First-principles data

epsilon-hafnium(II) hydride by r²SCAN -> calculated VBM–CBM gap 0.00 eV
demicheleite-(I) (bismuth thioiodide) by HSE06@PBE -> calculated VBM–CBM gap 2.50 eV; vs measured: optical gap = 1.64 eV (optical absorption)
ordered W0.25Mo0.75Se2 (P-6m2, #187) by PBE0@PBE -> calculated VBM–CBM gap 1.95 eV
Al1 Cd2 In1 O5 (P6_3/mmc, #194), keeping the ScCd2InO5 lattice by PBE0 -> calculated VBM–CBM gap 2.34 eV
matlockite (PbFCl), (001) plane strained biaxially by -1.5% by WC -> calculated VBM–CBM gap 3.30 eV; vs measured: unstrained PbFCl (P4/nmm): band gap = 5.2 eV (single crystal, reflection spectroscopy)
ordered Hf0.5Ti0.5Se2 (P-3m1, #164), keeping the HfTiS4 lattice by HSEsol -> calculated VBM–CBM gap 0.00 eV
MgZn5O6 (Cm) by HSE06@PBE -> calculated VBM–CBM gap 2.81 eV
NbW2 (I4/mmm) by PBEsol -> calculated VBM–CBM gap 0.00 eV